DFT results

With HSE06 hybrid DFT, we obtain for the Se_{Te}× defect (site 1 of 3) in monoclinic Cd₃SeTe₂ (#3) (24-atom supercell) a calculated widest gap near the Fermi level of 1.288 eV and a calculated gap between filled and empty levels of 1.288 eV.

With vdW-DF2, we obtain for the (001) surface of Pt5PdCu6 (P2/m) (19.5 Å film) a density of states within about 0.2 eV of the Fermi level of 0.879 states/eV per atom.

Measurements on bulk SnO2 (rutile, P42/mnm) find a band gap of 3.6 eV (single crystal). With HSE06 hybrid DFT, we obtain for the (1 0 1) rutile SnO₂ surface (film thickness 5.3 Å) a calculated smallest direct gap of 2.408 eV.

With BEEF-vdW, we obtain for a (0 1 0) slab of orthorhombic Ru₂CuAl₃ intermetallic (#65) (film thickness 6.2 Å) a work function of 4.9 eV.

Calculations on the (10-11) rhombohedral Ce₂SeF₄ surface (#166) (film thickness 7.0 Å) with DFT (PBEsol) yield a mean distance to the nearest neighbour of 2.313 Å, a distance between the film's outermost nuclei of 9.567 Å and a shortest distance between two atoms of 2.008 Å.

Calculations on monoclinic ZnCd₃Hg₆S₂Te₈ (#8) with Stillinger-Weber (force field) yield a bulk modulus of 47 GPa.

Calculations on the (1 1 0) tetragonal lanthanum cobalt palladium phosphide LaCoPdP₂ surface (#129) (film thickness 8.2 Å) with r2SCAN meta-GGA yield a mean distance to the nearest neighbour of 2.432 Å, a distance between the film's outermost nuclei of 6.465 Å and a shortest distance between two atoms of 2.190 Å.

With r2SCAN meta-GGA, we obtain for the Zn_{Al} defect (next to 12 Ti) in monoclinic Ti₈Al₃ intermetallic (#12) (1 out of 9) a substitution energy of 0.6 eV.

With DFT-LDA, we obtain for the Gaᵢ× defect in orthorhombic titanium gallium carbide Ti₃GaC (#65) (pure-element reservoirs, 30-atom supercell) (remark: doubtful: it includes the strain energy of another functional's geometry) a formation energy of 0.4 eV.

With optB88-vdW, we obtain for the Cᵢ× defect in tetragonal scandium palladium telluride ScPd₅Te (#123) (pure-element reservoirs, 28-atom supercell) (remark: doubtful: it includes the strain energy of another functional's geometry) a formation energy of 3.2 eV.

With DFT (PBEsol), we obtain for rhombohedral magnesium hafnium tin oxide Mg₂HfSnO₆ (#146) a calculated widest gap near the Fermi level of 3.832 eV and a calculated gap between filled and empty levels of 3.832 eV.

Calculations on cubic ScZrIrAg intermetallic (#216) with r2SCAN meta-GGA yield a lattice constant a of 6.657 Å, a density of 9.824 g/cm³, a mean distance to the nearest neighbour of 2.882 Å and a shortest distance between two atoms of 2.882 Å.

Calculations on a neutral Nb-on-Mo antisite in TiNbMo2N4 (P-6m2) (32-atom cell) with r2SCAN meta-GGA yield a density of states within about 0.4 eV of the Fermi level of 0.376 states/eV per atom.

Calculations on the (10-10) surface of TiMoN2 (P-3m1) (4.9 Å film) with DFT-LDA yield a density of states within about 0.2 eV of the Fermi level of 0.553 states/eV per atom.

With HSE06+D3(BJ), we obtain for PtTeSe2S2 (P1) (remark: doubtful: it includes the strain energy of another functional's geometry) an energy of mixing from PtTeSe4 and PtTeS4 in the C2/m structure of -0.274 meV/atom.

With HISS, we obtain for monoclinic Au₃In₄ intermetallic (#12) a density of states within about 0.4 eV of the Fermi level of 0.301 states/eV per atom.

Calculations on tetragonal magnesium silver titanium sulfide MgAg₂TiS₄ (#82) with r2SCAN meta-GGA yield a volume of 23 Å³ per atom.

With r²SCAN+rVV10, we obtain for the Hf_{Mo} defect (next to 4 Mo and 4 Nb) in orthorhombic TaNb₂Mo₃ intermetallic (#65) (1 out of 12) a substitution energy of 0.5 eV.

Calculations on monoclinic yttrium scandium nitride Y₃Sc₅N₈ (#12) with r²SCAN+D3(BJ)+SOC yield a calculated widest gap near the Fermi level of 0.383 eV and a calculated gap between filled and empty levels of 0.383 eV.

With DFT (PBEsol), we obtain for orthorhombic Cd₅Pb₃S₂Se₂Te₄ (#69) a density of states within about 0.4 eV of the Fermi level of 0.184 states/eV per atom.

Calculations on the (11-20) surface of Ca4La (R-3m) (3.8 Å film) with r2SCAN meta-GGA yield a calculated band gap of 0.0 eV.

When BaIr2B2 (I4/mmm) is measured, a = 3.935 Å. Calculations on BaIr2B2 (I4/mmm) with DFT (PBEsol) yield a lattice constant a of 3.912 Å and a lattice constant c of 11.32 Å.

Calculations on rhombohedral indium gallium aluminum phosphide InGa₃Al₄P₈ (#160) with DFT (PBEsol) yield a calculated widest gap near the Fermi level of 1.084 eV and a calculated gap between filled and empty levels of 1.084 eV.

Calculations on tetragonal ordered CuS₀.₅Te₀.₅ (#122) with HSE06 hybrid DFT yield a density of states within about 0.4 eV of the Fermi level of 0.532 states/eV per atom.

With r2SCAN meta-GGA, we obtain for a thin film exposing the (11-20) face of YbHg₂ intermetallic (roughly 10 angstroms thick) a work function of 3.9 eV.

Calculations on a thin film exposing the (101) face of Zr₆C₂N (film thickness ca. 10 Å, Miller indices {301} in the underlying tetragonal lattice, Ge substitution at the outermost C positions) with v2-sregTM yield a work function of 4.7 eV.

Calculations on the F_{O} defect (site 1 of 7) in monoclinic Al₂Ti₂GeO₉ (#12) (1 out of 18) with DFT (PBEsol) yield a net spin moment of the cell of 1 μB and a largest spin moment on one atom of 0.248 μB.

Calculations on the V_{Ca}× defect in tetragonal CaY₂Pd intermetallic (#123) (32-atom supercell) with r2SCAN meta-GGA yield a mean outward shift of the defect site's first shell of neighbours of -0.100 Å and a largest shift of a host atom of 0.554 Å.

Calculations on the (0 1 0) monoclinic InSb₃Se₆ surface (#11) (film thickness 8.2 Å) with DFT (PBEsol) yield a mean distance to the nearest neighbour of 2.576 Å, a distance between the film's outermost nuclei of 7.787 Å and a shortest distance between two atoms of 2.453 Å.

Calculations on a neutral In vacancy (6-fold site) in MgSnIn4Se8 (R3m) (28-atom cell, from the pure elements) with HSE06 hybrid DFT (remark: doubtful: it includes the strain energy of another functional's geometry) yield a formation energy of 1.6 eV.

Calculations on the V_{Rh}× defect in tetragonal CaLaRh₂ intermetallic (#123) (pure-element reservoirs, 32-atom supercell) with PET-OMAD-S (machine-learned potential) yield a formation energy of 0.2 eV.

With DFT (PBEsol), we obtain for monoclinic PtPdIn intermetallic (#12) a volume of 16 Å³ per atom.